Simulation summary

| Formula | Symmetry | System | Theory | Atomic volume [Å³/atom] | experiment |
|---|---|---|---|---|---|
| Cd4Se2STe | Pm | - | DFT (r2SCAN) | 29.4 | - |
| VPt3 | Pm-3m | +2% uniaxial strain along [111] | LAK | 15.6 | unstrained VPt3 (Pm-3m): volume = 14.49 Å³/atom (diffraction) |
| ZnIn3PTe2Se2 | P1 | - | DFT (PBEsol) | 28.7 | - |
| SrPt2Cu3 | P6/mmm, no. 191 | - | SevenNet-l3i5 (machine-learned potential) | 17.5 | - |
| K2HSI | P21/m, no. 11 | - | DFT (PBEsol) | 30.5 | - |
| Zn3PtSn8 | Pm-3m, no. 221 | - | hybrid DFT (HSE06) | 24.5 | - |
| Mg2CdSnTe4 | P2/m, no. 10 | - | SevenNet-0 (machine-learned potential) | 29.0 | - |
| ordered Mg0.75Zn0.25O | P-6m2, no. 187 | +1.5% biaxial strain parallel to (0001) | DFT (LDA) | 11.1 | - |
| Ca2Ag3Au3Ga4 | Imm2, no. 44 | - | DFT (r2SCAN) | 19.5 | - |
| CaLa2ZrO6 | R3, no. 146 | - | DFT (r2SCAN) | 15.0 | - |
| SnCd4Se5 | I-4, no. 82 | +1% biaxial strain parallel to (001) | r2SCAN+rVV10+SOC | 30.1 | - |
| SiGe | P-6m2 | - | DFT (LDA) | 20.6 | - |